DFT results

Crystal  Space group  System  Functional  Result  measured
monoclinic SnSi3O8  C2/m  -  GGA-PBEsol  theoretical VBM–CBM gap 3.35 eV  -
alpha-mercury(II) sulfide  -  -  BLYP  volume per atom 26.7 Å³/atom  volume = 23.55 Å³/atom (diffraction)
LuAlO3  C2/m  -  HSE06@PBE  theoretical VBM–CBM gap 6.04 eV  -
TiTaSi2  Pmm2  -  GGA-PBEsol  enthalpy of formation -0.46 eV per atom  -
Ti3VAl2C2  P3m1  +2% biaxial strain in the (0001) plane  r²SCAN  lattice constant a 3.068 Å; c lattice constant 13.43 Å; density 4.132 g/cm3; average nearest-neighbor distance 2.277 Å; shortest center-to-vertex distance in the Al coordination polyhedron 2.768 Å; maximum first-shell Al–neighbour separation r_max 3.068 Å  -
rhombohedral Zn2AsBr  R3m  +1.5% axial strain in the [11-20] direction  r²SCAN  E(ε) − E(0) 1.078 meV per atom; uniaxial tensile stress (negative in compression) 0.925 GPa  -
wurtzite aluminium antimonide  -  -  r2SCAN+D3(BJ)  theoretical smallest valence-to-conduction band gap at the same k-point 1.443 eV  AlSb (F-43m): smallest direct gap = 2.39 eV (extrapolated to 0 K)
moly disulfide  -  free-standing 2D crystal, lattice parameters set to TaS2 values  GGA-PBE  electron affinity (EA) 5.00 eV  -